Calculated properties

ScMgIr2 [Fm-3m]
functional: anisotropic Eliashberg theory in PBEsol
superconducting temperature by anisotropic Eliashberg theory: 0.0 K

Sn5Ba [P6/mmm, #191]
functional: anisotropic Eliashberg theory in PBEsol
superconducting temperature by anisotropic Eliashberg theory: 3.2 K
experimental value: superconducting temperature 4.4 K (hP6-Sn5Ba type)

WC-type NbN [P-6m2, #187]
functional: anisotropic Eliashberg theory in PBEsol
superconducting temperature by anisotropic Eliashberg theory: 0.0 K
experimental value: NbN (Fm-3m): superconducting temperature 16.1 K (wires)

Sn3Li [Pm-3m, #221]
functional: anisotropic Eliashberg theory in PBEsol
superconducting temperature by anisotropic Eliashberg theory: 6.0 K

Hg2SrK [P4/mmm, #123]
functional: anisotropic Eliashberg theory in PBEsol
superconducting temperature by anisotropic Eliashberg theory: 1.8 K

AlTi2O [P63/mmc, #194]
functional: anisotropic Eliashberg theory in PBEsol
superconducting temperature by anisotropic Eliashberg theory: 5.1 K

D022 HfGa3 [I4/mmm]
functional: anisotropic Eliashberg theory in PBEsol
superconducting temperature by anisotropic Eliashberg theory: 0.0 K

Cu3Au-type Au3Li
functional: anisotropic Eliashberg theory in PBEsol
superconducting temperature by anisotropic Eliashberg theory: 0.0 K

BeRu2Mo [Fm-3m, #225]
functional: anisotropic Eliashberg theory in PBEsol
superconducting temperature by anisotropic Eliashberg theory: 0.0 K

Au4LuSr [P4/mmm, #123]
functional: anisotropic Eliashberg theory in PBEsol
superconducting temperature by anisotropic Eliashberg theory: 0.0 K

BiAgMg [F-43m, #216]
functional: anisotropic Eliashberg theory in PBEsol
superconducting temperature by anisotropic Eliashberg theory: 0.0 K

Zr3Te2 [I4/mmm, #139]
functional: anisotropic Eliashberg theory in PBEsol
superconducting temperature by anisotropic Eliashberg theory: 0.0 K

LuPtSn [P-62m]
functional: anisotropic Eliashberg theory in PBEsol
superconducting temperature by anisotropic Eliashberg theory: 0.0 K

Zn2Sr [Imma, #74]
functional: anisotropic Eliashberg theory in PBEsol
superconducting temperature by anisotropic Eliashberg theory: 0.5 K

MgHg3 [Pm-3m]
functional: anisotropic Eliashberg theory in PBEsol
superconducting temperature by anisotropic Eliashberg theory: 2.3 K

IrCaP [P213, #198]
functional: anisotropic Eliashberg theory in PBEsol
superconducting temperature by anisotropic Eliashberg theory: 0.0 K

Tc2Sc [Fd-3m, #227]
functional: anisotropic Eliashberg theory in PBEsol
superconducting temperature by anisotropic Eliashberg theory: 13.4 K
experimental value: Tc2Sc (P63/mmc): superconducting temperature 10.9 K

Rh2LaP2 [P4/nmm, #129]
functional: anisotropic Eliashberg theory in PBEsol
superconducting temperature by anisotropic Eliashberg theory: 2.9 K

LaIr2 [Fd-3m]
functional: anisotropic Eliashberg theory in PBEsol
superconducting temperature by anisotropic Eliashberg theory: 0.0 K
experimental value: superconducting temperature 0.48 K

AcLa4 [R-3m, #166]
functional: anisotropic Eliashberg theory in PBEsol
superconducting temperature by anisotropic Eliashberg theory: 12.5 K

B2 AlOs
functional: anisotropic Eliashberg theory in PBEsol
superconducting temperature by anisotropic Eliashberg theory: 0.6 K
experimental value: superconducting temperature 0.39 K

AlB2-type BaGa2 [P6/mmm]
functional: anisotropic Eliashberg theory in PBEsol
superconducting temperature by anisotropic Eliashberg theory: 2.5 K

Au2LaBaSb2 [P-3m1, #164]
functional: anisotropic Eliashberg theory in PBEsol
superconducting temperature by anisotropic Eliashberg theory: 1.2 K

Mg2HfTl [P4/mmm]
functional: anisotropic Eliashberg theory in PBEsol
superconducting temperature by anisotropic Eliashberg theory: 0.0 K